DFT results

- rocksalt NbC [Fm-3m]: r2SCAN meta-GGA bulk elastic modulus 313 GPa; vs experiment: bulk modulus 300 GPa (ultrasonic)
- Fe2TiO4 [Imma]: optB88-vdW bulk elastic modulus 166 GPa; vs experiment: Fe2TiO4 (spinel, Fd-3m): bulk modulus 147 GPa
- orthorhombic Ni2Si: PBE0 bulk elastic modulus 207 GPa; vs experiment: bulk modulus 147 GPa (orthorhombic Pbnm, x-ray diffraction)
- EuPO4 [P2_1/c]: DFT (PBEsol) bulk elastic modulus 109 GPa; vs experiment: bulk modulus 127 GPa (polycrystal)
- B1 SrTe: RPBE bulk elastic modulus 29 GPa; vs experiment: bulk modulus 40 GPa (powder, high-pressure X-ray diffraction)
- orthorhombic perovskite MnNaF3: BEEF-vdW bulk elastic modulus 59 GPa
- B1 YbAs: PBE+D3 bulk elastic modulus 64 GPa; vs experiment: bulk modulus 85 GPa (295 K, synchrotron powder X-ray diffraction under pressure)
- α-PbCsCl3: PBE0 bulk elastic modulus 23 GPa; vs experiment: bulk modulus 20.5 GPa (cubic perovskite, 323 K, adiabatic, from single-crystal constants, pulse ultrasonic elastic constants)
- c-BN: HSE06+D3 bulk elastic modulus 413 GPa; vs experiment: bulk modulus 387 GPa (cubic)
- rocksalt CrN [Fm-3m]: rev-vdW-DF2 bulk elastic modulus 262 GPa; vs experiment: bulk modulus 257 GPa (powder, 300 K, synchrotron X-ray diffraction in a large-volume press)
- scheelite YLiF4: r2SCAN+rVV10 bulk elastic modulus 91 GPa; vs experiment: bulk modulus 81 GPa (Voigt average of ultrasonic elastic constants)
- alpha-BiB3O6 [C2]: vdW-DF3-opt2, Reuss's bound, as under hydrostatic pressure bulk elastic modulus 20 GPa; vs experiment: bulk modulus 38 GPa (high-pressure powder XRD)